Calculated properties

When Ti₂SrBaO₆ (Amm2, #38) (-2.4% (001) biaxial strain) is calculated with PBEsol, the maximum first-shell bond length around oxygen is 2.066 angstrom and the strain perpendicular to the (001) plane is 1.582 %.
We ran SevenNet-0 (machine-learned potential) on InSc₆N₇ (R3̄m, #166) (-1% (0001) biaxial strain) and found that its elastic strain energy is 2.630 meV atom⁻¹ and its half-trace of the in-plane stress tensor (compression negative) is -3.629 GPa.
We ran SevenNet-l3i5 (machine-learned potential) on MnS2 (Pnnm) and found that its average volume per atom is 14.2 Å³ per atom. In the lab, MnS2 (Pa-3) shows a volume of 18.76 Å³/atom (diffraction).
We ran HSE06@PBE on a freestanding sheet of Ga₂TeSe and found that its calculated VBM–CBM gap is 1.94 eV.
We ran PBE on Al3Fe (Pm-3m) (-3.6% biaxial strain in the (110) plane, other dimensions held) (remark: doubtful) and found that its calculated VBM–CBM gap is 0.00 eV.
We ran PBEsol on CuKH₃ (I4/mcm, #140) (uniaxial strain ∥ [110]: +1.2%) (remark: doubtful: the cells may differ in a second way, such as a distortion that only some of them made, so their differences needn't come from the stated change) and found that its elastic strain energy is -0.319 meV atom⁻¹ and its longitudinal stress in uniaxial tension (+) or compression (−) is -0.100 GPa.
When Mo₃WS₈ (Imm2, #44) (uniaxial strain ∥ [100]: +0.75%) is calculated with PET-OMat-S+D3(BJ) (machine-learned potential), the average volume per atom is 17.6 Å³ per atom.
When Al₂AsSb (R3m, #160) is calculated with LDA, the ΔEf is -0.31 eV per atom.